Simulation summary

Task: estimate the mBEEF result for monoclinic InSH (Pm).
Answer: theoretical E$_{g}$ (direct) 2.204 eV

As measured, LaC2 (I4/mmm) has a volume of 16.95 Å³/atom (diffraction).
Q: What does rSCAN give for cubic LaC$_{2}$ (lanthanum carbide) (Fm$\bar{3}$m)?
A: The mean atomic volume is 17.8 Å³/atom.

Q: What does GAM give for tetragonal MgCd$_{2}$ZnSe$_{4}$ (P$\bar{4}$2m)?
A: The bulk modulus K is 41 GPa.

Q: What does SevenNet-l3i5+D3(BJ) (machine-learned potential) give for tetragonal Ba$_{4}$Zr$_{3}$O$_{10}$ (I4/mmm)?
A: The E$_{f}$ is -3.25 eV/atom.

Q: What does hybrid DFT (HSE06) give for rhombohedral Ca$_{4}$Zn$_{2}$Al (R$\bar{3}$m)?
A: The E$_{f}$ is -0.13 eV/atom.

Q: What does DFT-LDA give for orthorhombic Ag$_{3}$SnTe$_{4}$ (Pmn2$_{1}$)?
A: The mean density of states in a window of roughly ±0.4 eV centred on E$_{F}$ is 0.495 states/eV per atom.

Q: What does hybrid DFT (HSE06) give for hexagonal Cs$_{4}$Na$_{2}$SbP (P$\bar{6}$m2)?
A: The theoretical band-gap energy is 0.93 eV.

Q: What does DFT (r2SCAN) give for BaPb2Te2Se (Immm)?
A: The average electron effective mass is 0.21 mₑ.

Q: What does DFT (r2SCAN) give for orthorhombic TaAsSe (Immm) (on the lattice of TaAsTe)?
A: The mean density of states in a window of roughly ±0.2 eV centred on E$_{F}$ is 0.436 states/eV per atom.

Q: What does rev-vdW-DF2 give for orthorhombic TaW$_{3}$Se$_{8}$ (Imm2) (+1% uniaxial strain along [100])?
A: The mean atomic volume is 21.0 Å³/atom.

Q: What does SCAN give for rhombohedral KTcBr$_{6}$ (R$\bar{3}$) (remark: doubtful: a missing or small moment may come from starting with too little spin, or none)?
A: The mean density of states in a window of roughly ±0.2 eV centred on E$_{F}$ is 1.353 states/eV per atom.

Q: What does r2SCAN+D3(BJ) give for orthorhombic VW$_{3}$S$_{4}$Se$_{4}$ (Imm2)?
A: The E$_{f}$ is -0.83 eV/atom.